Calculated properties

| crystal | symmetry | case | measured | functional | theoretical minimum vertical band gap [eV] |
|---|---|---|---|---|---|
| fergusonite LaNbO4 | C2/c | (110) surface, 14.6 Å film | LaNbO4 (C2/c): optical gap 4.35 eV (from a fit that allows for excitons, at an unstated temperature, by diffuse reflectance, on a powder) | PBEsol | 3.655 |
| Pb2SnS2Se (10-10) | P-3m1 | 10.9 Å thick layer | - | HSE06 | 1.208 |
| CdZn2Te3 (100) | Cmc21 | 6.6 Å thick layer | - | r2SCAN | 2.681 |
| KAcSeTe | R3m | (11-20) surface, 9.3 Å film | - | HSE06 | 2.813 |